First-principles data

[WC] Nb6AlBi (Pm-3): theoretical electronic band gap = 0.00 eV
[PBE] FeZnPBr (Pm), -0.8% biaxial strain in the (100) plane: d_max from P to its first coordination shell = 2.513 Å, perpendicular strain ε⊥ along the (100) normal = 0.688 %
[GFN1-xTB (tight binding)] TiSi3C4 (P3m1, #156): average electron effective mass = 1.37 m₀
[AM05] Zr2TiPdSi4 (zirconium titanium palladium silicide) (Pm, #6), +3% [001] uniaxial strain: D(E) averaged from about 0.2 eV below to about 0.2 eV above EF = 0.421 states/eV per atom
[PBEsol] KCoMnAs2 (I-4m2): magnetization M = 0.29 μ_B/atom
[PBEsol] ordered AgIn0.5Ga0.5O2 (P2/m, #10) (remark: without LO-TO splitting): ω_max(Γ) = 624 cm⁻¹
[PBE] Sr2ZrRuO6 (strontium zirconium ruthenium oxide) (I4/m, #87): cell parameter a = 5.706 Å, lattice parameter c = 8.163 Å, theoretical density = 5.792 g/cc, mean nearest-neighbor separation = 2.138 Å
[PET-MAD-S 1.6 (machine-learned potential)] V2NbCN2 (Pm, #6): formation energy from the elements = -0.84 eV per atom
[HSE06] WSSe, sheet, both in-plane lattice constants changed by -1.5% (remark: doubtful): IP = 6.11 eV
[PBEsol] SnO2 (tin oxide) (P6_3/mmc, #194): theoretical density = 2.893 g/cc, mean nearest-neighbor separation = 1.915 Å, cell parameter a = 6.255 Å, lattice parameter c = 10.21 Å, mean distance d_avg of the 4 nearest atoms from the Sn site = 1.915 Å [measured: SnO2 (tetragonal, P42/mnm): density = 6.85 g/cm³ (298 K)]
[PBE+U] K3MnCu2F9 (P4/mmm): cell parameter a = 4.158 Å, lattice parameter c = 12.33 Å
[PBEsol] ordered Ga0.5Al0.5N (P3m1, #156), ε = -1.5% along [1-100], all other strain components zero: mean nearest-neighbor separation = 1.899 Å, minimum distance from Ga to its nearest neighbors = 1.921 Å, d_max from Ga to its first coordination shell = 1.953 Å
[HSE06@PBE] baddeleyite (ZrO2), -1.5% biaxial strain in (010), no Poisson relaxation: theoretical electronic band gap = 5.56 eV [measured: unstrained ZrO2 (P21/c): band gap = 5.5 eV]
[PBE] trilayer nickelate La4Ni3O8, -1% biaxial strain parallel to (001) (remark: doubtful): D(E) averaged from about 0.4 eV below to about 0.4 eV above EF = 0.231 states/eV per atom
[PBEsol] YNi2Si2 (I4/mmm): ρ × λ parallel to the c axis = 7.549 10⁻¹⁶ Ω m²
[PBEsol] Hf3S5Se, sheet: lowest zone-center optical phonon frequency (negative if imaginary) = 51.63 cm⁻¹
[HSE06@PBE] alpha-Ga2O3 (R-3c, #167), +1.6% biaxial strain parallel to (0001): theoretical direct band gap = 4.177 eV [measured: unstrained Ga2O3 (α (corundum), R-3c): smallest direct gap = 5.3 eV]
[PET-MAD-S 1.6 (machine-learned potential)] TiTa2Nb3N6 (P3m1): elastic modulus C44 = 203.9 GPa, ν_VRH = 0.174, vL (polycrystal) = 7.424 km s⁻¹, isotropic aggregate VS = 4.662 km s⁻¹, Debye characteristic temperature from elastic data = 694.1 K
[AM05] TiCoNi3Si10 (titanium cobalt nickel silicide) (R3m, #160): theoretical electronic band gap = 0.00 eV
[PBEsol] HfVO4 (hafnium vanadium oxide) (P2_1/c, #14), -0.8% [010] uniaxial strain: d_max from O to its first coordination shell = 2.097 Å, ⟨ε⊥⟩ = 0.320 %
[EAM (force field)] PtCuAl3 (P-3m1) (remark: doubtful: it relaxed to a cell whose proportions differ from the given one's by over 8%): shear modulus (VRH average) = 10.42 GPa, modulus of elasticity (Hill average) = 30.09 GPa, elastic modulus C11 = 104.9 GPa, elastic modulus C12 = 99.88 GPa, elastic modulus C13 = 61.97 GPa, elastic modulus C33 = 142.4 GPa
[PBE] ordered Sc0.25In0.5Ga0.25N (P3m1, #156), +2.4% biaxial strain parallel to (0001): perpendicular strain ε⊥ along the (0001) normal = -1.884 %
[LDA] ordered Hf0.5Zr0.5N (P-3m1, #164), +1.5% [11-20] uniaxial strain: D(E) averaged from about 0.2 eV below to about 0.2 eV above EF = 0.270 states/eV per atom, E_strain = 3.633 meV per atom, longitudinal stress in uniaxial tension (+) or compression (−) = 7.028 GPa
[MACE-MPA-0 (machine-learned potential)] VMnFe4 (P-6m2), +1.5% biaxial strain in the (0001) plane: E_strain = 4.521 meV per atom, average in-plane stress (tensile positive) = 3.918 GPa